Computed values

HSE06 hybrid DFT gives molybdenum nickel germanide (MoNiGe) (space group P-6m2) a Debye temperature from elastic wave velocities of 404.5 K.

WC gives Ag$_2$AlBO$_4$ (space group I-4) a ΔE$_f$ of -1.7 eV/atom.

PET-OMat-S (machine-learned potential) gives intermetallic NiBi$_2$ (space group C2/m) (uniaxial strain ∥ [001]: +0.8%) a cell volume per atom of 24 Å^3/atom.

r²SCAN+D3(BJ) predicts that Cd3Zn3SeOTe4 (space group Cm) has a calculated electronic band gap of 0.0 eV.

BLYP predicts that MgIn$_2$S$_4$ (magnesium thioindate) (space group P-42m) has a cell volume per atom of 28 Å^3/atom. When MgIn2S4 (Fd-3m) is measured, the volume is 21.80 Å³/atom (diffraction).

HSE06 hybrid DFT gives titanium molybdenum silicide (TiMoSi) (space group P4/nmm) a mean density of states in a window of roughly ±0.2 eV centred on E$_F$ of 0.504 states/eV per atom.

TM predicts that Y$_4$AsSbBi$_2$ (space group P2/m) has a mean density of states in a window of roughly ±0.2 eV centred on E$_F$ of 0.150 states/eV per atom.

r2SCAN meta-GGA predicts that sodium mercury iodide (NaHgI$_3$) (space group C2/m) has an average ε$_∞$ of 4.172 and a long-wavelength index of refraction (isotropic average) of 2.042.